{"formula": "tetragonal magnesium tetraphosphide", "sg": "P41212", "xc": "QSGW with the vertex", "quasiparticle band gap from QSGW including vertex corrections [eV]": 2.34, "E_g^dir (QSGW + vertex) [eV]": 2.37}
{"formula": "triclinic BiNa3Sb2Se6", "sg": "P-1", "xc": "QSGW with the vertex", "quasiparticle band gap from QSGW including vertex corrections [eV]": 1.84, "E_g^dir (QSGW + vertex) [eV]": 1.94}
{"formula": "trigonal Cd3Te2S", "sg": "P31m", "xc": "QSGW with the vertex", "quasiparticle band gap from QSGW including vertex corrections [eV]": 1.60, "E_g^dir (QSGW + vertex) [eV]": 1.60}
{"formula": "cubic aluminum nitride", "sg": "F-43m", "xc": "QSGW with the vertex", "quasiparticle band gap from QSGW including vertex corrections [eV]": 5.78, "E_g^dir (QSGW + vertex) [eV]": 6.56, "lab value": "band gap = 5.4 eV (zincblende, indirect); AlN (F-43m): smallest direct gap = 5.93 eV (film, spectroscopic ellipsometry)"}
{"formula": "monoclinic ordered Cd0.5Zn0.5P2", "sg": "Pc", "xc": "QSGW with the vertex", "quasiparticle band gap from QSGW including vertex corrections [eV]": 2.31, "E_g^dir (QSGW + vertex) [eV]": 2.65}
{"formula": "3C-SiC", "sg": "F-43m", "xc": "QSGW with the vertex", "quasiparticle band gap from QSGW including vertex corrections [eV]": 2.80, "E_g^dir (QSGW + vertex) [eV]": 6.12, "lab value": "band gap = 2.4 eV (3C, zincblende, 298 K), smallest direct gap = 6.0 eV (cubic, 300 K)"}
{"formula": "ZnAl2GeSb4", "sg": "I-4", "xc": "QSGW with the vertex", "quasiparticle band gap from QSGW including vertex corrections [eV]": 0.80, "E_g^dir (QSGW + vertex) [eV]": 0.98}